DFT results

| Compound | Space group | Case | observed | Theory | Remark | Result |
|---|---|---|---|---|---|---|
| HfTiC2 | R-3m | Ti-site Nb, 1 in 7 | - | PET-MAD-S 1.6 (machine-learned potential) | - | substitutional energy 0.4 eV |
| CdZnO2 | R3m | (11-20) surface, 3.4 Å film | - | r²SCAN | - | mean nearest-neighbour distance 1.902 angstrom; slab thickness between the outermost nuclei 1.856 angstrom; minimum interatomic distance 1.824 angstrom |
| CV2 | P-3m1 | (11-20) surface, 7.2 Å film | - | GGA-PBEsol | - | γ_surf 3.6 J/m2 |
| HfZrSi2O8 | I-4m2 | Si-site B (site 2 of 2), 1 in 8 | - | GGA-PBE | - | total spin magnetic moment of the cell 1 Bohr magnetons; largest atomic spin magnetic moment 0.176 Bohr magnetons |
| Sn4SSe2Te | Pm | ultrathin sheet, 1 layer | - | rev-vdW-DF2 | doubtful | energy of cleavage 0.5 J/m2 |
| Ti3Ni3Al2 | Pm | Ni-site Cu (site 2 of 3), 16.7% Cu | - | PW91 | - | density of electronic states g(E) within roughly 0.4 eV on either side of the Fermi level 0.981 states/eV per atom |
| NbW3Si3Ge | Pmm2 | - | - | GGA-PBE | - | V/N 15 A^3/atom |
| PbHfS3 | Pnma | (010) surface, 3.8 Å film | - | GGA-PBEsol | - | conduction band minimum below the vacuum level 4.3 eV |
| ZrTiSi4 | C2/m | - | - | GGA-PBEsol | - | a 15.74 angstrom; lattice parameter b 3.607 angstrom; c lattice constant 7.217 angstrom; mass density 4.587 g cm⁻³; mean nearest-neighbour distance 2.515 angstrom; angle β between the conventional lattice vectors a and c 117.3 degrees |
| HfTiS6 | Pm | ultrathin sheet, 2 layers | - | PBE+D3(BJ) | doubtful | conduction band minimum below the vacuum level 5.5 eV |
| SnGeSi | C2/m | (100) slab, 12.4 Å film, hydrogen-capped | - | GGA-PBE | - | conduction band minimum below the vacuum level 4.0 eV |
| CoPtSi2 | Pmc2_1 | (010) slab, 5.9 Å film | - | LDA | - | work function 4.9 eV |
| SnSi2CGe2 | Imm2 | (010) slab, 3.8 Å film | - | vdW-DF-cx | - | density of electronic states g(E) within roughly 0.2 eV on either side of the Fermi level 0.404 states/eV per atom |
| indium monotelluride | R3m | ultrathin sheet, 2 layers | - | HSE06@PBE | - | conduction band minimum below the vacuum level 3.8 eV |
| CaBe2Ge2 | P4/nmm | - | volume = 16.03 Å³/atom (diffraction) | GGA-PBE | - | V/N 16 A^3/atom |
| Mo2Ta2S7Se | P3m1 | - | - | PBE+D3(BJ) | - | a 3.241 angstrom; c lattice constant 24.20 angstrom |
| GeSi7 | P-43m | neutral Si-site vacancy (next to 1 Ge and 3 Si), 32-atom cell | - | r²SCAN | - | total spin magnetic moment of the cell 2 Bohr magnetons; largest atomic spin magnetic moment 0.174 Bohr magnetons |
| Ti3Co2NiSi3 | Amm2 | Ti-site Hf (15-fold site), 1 in 12 | - | PET-OMAD-S (machine-learned potential) | - | substitutional energy 0.1 eV |
| Mo4S7Se | P3m1 | neutral Se antisite on the Mo site (site 2 of 4), 48-atom cell, from the pure elements | - | PBE+D3(BJ) | - | formation energy E_f 6.1 eV |
| perovskite potassium trifluorozincate | - | - | - | LDA | - | average electron effective mass 0.50 m_e |
| molybdic oxide | R-3m | - | MoO3 (orthorhombic layered, Pnma): band gap = 3.0 eV | r²SCAN | - | calculated bandgap 0.2 eV |
| Fe2CoNi | P4/mmm | (110) slab, 4.1 Å film | - | GGA-PBEsol | - | density of electronic states g(E) within roughly 0.2 eV on either side of the Fermi level 0.739 states/eV per atom; spin polarization around the Fermi energy -60.67 %; largest atomic spin magnetic moment 2.881 Bohr magnetons |
| zirconium triselenide | P2_1/m | ultrathin sheet, 2 layers | - | PBE+D3(BJ) | doubtful: differences from other cells or methods may come from unequal k-meshes, smearings or other settings | mean nearest-neighbour distance 2.568 angstrom |
| VCrH | Cm | - | - | GGA-PBE | - | a 4.336 angstrom; lattice parameter b 2.880 angstrom; c lattice constant 4.386 angstrom; mass density 6.358 g cm⁻³; mean nearest-neighbour distance 1.788 angstrom; angle β between the conventional lattice vectors a and c 97.57 degrees |
| MnZn | Pm-3m | - | Mn0.50Zn0.50 (alloy, β1, CsCl type, Pm-3m): ordered moment = 3.4 μB (for Mn, canted, total Mn moment, neutron diffraction) | LDA | not the ground state | density of electronic states g(E) within roughly 0.2 eV on either side of the Fermi level 0.596 states/eV per atom; mean Fermi velocity ⟨v_F⟩ 2.794 10⁵ m/s; spin polarization around the Fermi energy -61.89 %; largest atomic spin magnetic moment 2.623 Bohr magnetons |
| NiCuAl | I4mm | (100) surface, 4.4 Å film | - | LDA | doubtful: it includes the strain energy of another functional's geometry | γ_surf 2.3 J/m2 |
| Sn2SiGe | P-4m2 | - | - | GGA-PBE | - | density of electronic states g(E) within roughly 0.4 eV on either side of the Fermi level 0.042 states/eV per atom |
| Na2LiGaAs2 | Cmce | As-site Ge (site 1 of 2), 1 in 8 | - | BLYP+D3 | doubtful: it includes the strain energy of another functional's geometry | substitutional energy 1.6 eV |
| La2BiAlO6 | R-3 | - | - | GGA-PBE | - | hole effective mass m_h* harmonically averaged over directions 2.034 m_e; G_Hill 43.69 GPa; polycrystalline Young's modulus (Hill) 116.8 GPa; C11 230.7 GPa; C12 103.3 GPa; C13 58.44 GPa |
| CoPd | Pmmn | - | - | GGA-PBEsol | - | a 2.637 angstrom; lattice parameter b 3.545 angstrom; c lattice constant 5.425 angstrom; mass density 10.83 g cm⁻³; mean nearest-neighbour distance 2.499 angstrom; minimum interatomic distance 2.488 angstrom |
| LiCuS | P6_3/mmc | (11-20) slab, 7.8 Å film | - | B3LYP | - | ionisation energy 6.4 eV |
| PtSnS | P2_13 | S-site As, 1 in 8 | - | GGA-PBEsol | - | calculated largest gap near E_F 0.373 eV; calculated E_LUMO − E_HOMO 0.000 eV |